Calculated properties

F2HKO6Te2 (space group P1) / r²SCAN+rVV10 / volume per atom: 15 Å^3/atom
HfN2Sr (space group Pna2_1) / r2SCAN / ρ_calc: 6.74 g/cc / signed distance to the hull of all other phases (positive above): 21 meV/atom / cohesive energy: 6.03 eV/atom
K3W2Si2N8 (space group P-4), (100) surface / r2SCAN / γ_surf: 1.1 J m-2
ordered WTe0.5SeS0.5 (space group P3m1), (0001) surface / r²SCAN+rVV10 / γ_surf: 0.2 J m-2
InBF4 (space group Pnma) / DD-r²SCANH with spin-orbit coupling / computed bandgap: 7.2 eV
La4NiRu2Si (space group Pm), (001) surface / r2SCAN / r2SCAN-calculated energy of nondissociative adsorption of CH4: -0.13 eV
Gd2Co7-type Co7La2 / r2SCAN / computed bandgap: 0.0 eV
Ca24PtSn3O32 (space group Pm-3m) / r²SCANh / bandgap calculated with spin–orbit coupling (SOC): 3.76 eV / ρ_calc: 3.94 g/cc / signed distance to the hull of all other phases (positive above): 9 meV/atom
δ-HfN, (100) surface / RPBE / DFT (RPBE) adsorption energy for H*: -0.41 eV
BaGeORuZr (space group P4/nmm), (001) surface / r2SCAN / γ_surf: 0.1 J m-2
As3BaKMn3 (space group P4/nmm) / r²SCAN+rVV10 / area-averaged γ of the equilibrium crystal shape (ECS): 0.43 J m-2 / proportion of the equilibrium particle surface occupied by the dominant facet type: 70 % / equilibrium morphology flatness: 4.6 / elongation ratio of the Wulff shape: 1 / Wulff shape sphericity Ψ: 0.63 / 5 nm particle formation energy: -0.755 eV/atom
AuBi3Sr5 (space group P6_3/mcm) / r²SCAN+rVV10 / volume per atom: 34 Å^3/atom
Al3C3Sc (space group P6_3/mmc) / HSE06 / volume per atom: 12 Å^3/atom; vs observed: volume 11.68 Å³/atom (diffraction)
B10BiHg2Sc6 (space group P3m1) / PBEsol / ΔHf: -0.7 eV/atom
ordered Sr8AgZr1.5Ti5.5O24 (space group P1) / r²SCAN, without spin-orbit coupling, at 300 K / electron DOS mass: 1.89 m₀ / density of states effective mass of holes mdh: 2.90 m₀
Cu2CdSiS4 (space group Pnma), (100) surface / r²SCAN+rVV10 / E_vac − E_VBM: 5.3 eV